Calculated properties

Sc2InGaSe6 (R3) by SevenNet-0 (machine-learned potential) → mean atomic volume 24.6 Å3/atom
alpha-tantalum by DFT (PBEsol) → mean atomic volume 17.7 Å3/atom; vs lab value: volume = 18.06 Å³/atom (diffraction)
TiRu3O8 (P2/m), -2% biaxial strain in the (001) plane by DFT (PBEsol) → mean atomic volume 10.2 Å3/atom
NbTaC2 (P4/mmm) by r2SCAN meta-GGA → mean atomic volume 11.2 Å3/atom
NiAl<sub>4</sub> (C2/m), at 5 GPa by DFT (PBE) → mean atomic volume 14.0 Å3/atom
RhCuAl<sub>4</sub> (Cmmm), at 10 GPa by DFT (PBE) → mean atomic volume 15.5 Å3/atom
ordered ZnGeAs<sub>0.5</sub>P<sub>1.5</sub> (C2), at 6 GPa by r2SCAN meta-GGA → mean atomic volume 19.2 Å3/atom
ordered CuS<sub>0.5</sub>Se<sub>0.5</sub> (P4mm) by rev-vdW-DF2 (remark: doubtful) → mean atomic volume 17.9 Å3/atom
HfNbCN (C2) by SevenNet-l3i5 (machine-learned potential) → mean atomic volume 11.7 Å3/atom
WSiC2 (Pmn21), +1.5% biaxial strain in the (010) plane by PET-OMAD-S (machine-learned potential) → mean atomic volume 11.7 Å3/atom
Hf<sub>7</sub>CN<sub>6</sub> (R-3m), -2% biaxial strain in the (0001) plane by DFT (PBEsol) → mean atomic volume 11.2 Å3/atom
ordered Hf<sub>0.5</sub>Ti<sub>0.5</sub>IrSi<sub>2</sub> (Pm), -2% uniaxial strain along [010] by rVV10 → mean atomic volume 15.1 Å3/atom